Calculated properties

monoclinic KRbS<sub>5</sub> in Cm by r2SCANh -> calculated lowest direct bandgap 2.220 eV
Cs2LiAlH6 in Fm-3m by GGA-PBEsol -> minimum optical phonon frequency ω<sub>min</sub> at the Γ point (imaginary modes negative) 88.85 cm-1, mean electronic dielectric constant ε<sub>∞</sub> 4.150, E<sub>onset</sub> (α = 10 μm⁻¹) 4.117 eV, reflectivity at 589 nm 14.26 %, n(589 nm) 2.214, k (589 nm) 0.000
rhombohedral Ba<sub>2</sub>CuPt in R3m, -0.75% biaxial strain in the (0001) plane by DFT-LDA -> electronic density of states near the Fermi level (within about 0.2 eV) 0.960 states/eV per atom, Fermi velocity averaged over the Fermi surface 2.836 10⁵ m/s, E<sub>strain</sub> 1.014 meV per atom, average in-plane normal stress (+ tensile, − compressive) -0.621 GPa
tetragonal TaO<sub>2</sub> (tantalum dioxide) in I4<sub>1</sub>/amd by v2-sregTM -> electronic density of states near the Fermi level (within about 0.2 eV) 0.222 states/eV per atom
monoclinic Cu<sub>21</sub>Ir<sub>2</sub>Rh in P2/m by r²SCAN -> electronic density of states near the Fermi level (within about 0.4 eV) 0.474 states/eV per atom
rhombohedral CoPd<sub>2</sub>PtTe<sub>6</sub> in R-3 by MACE-MPA-0 (machine-learned potential) -> elastic tensor component C<sub>44</sub> 19.22 GPa, Poisson's ratio (Hill) 0.358, longitudinal wave speed c<sub>L</sub> in a polycrystal 3.323 km/s, polycrystalline shear wave velocity 1.562 km/s, Debye temperature from elastic constants 182.2 K
cubic BiCu<sub>3</sub>S<sub>4</sub> in P-43m by MACE-MPA-0 (machine-learned potential) -> mean atomic volume 20 Å^3/atom
hexagonal MnB<sub>2</sub> (manganese diboride) in P6/mmm by MS0 -> mean atomic volume 8 Å^3/atom [measured: volume 7.93 Å³/atom (diffraction)]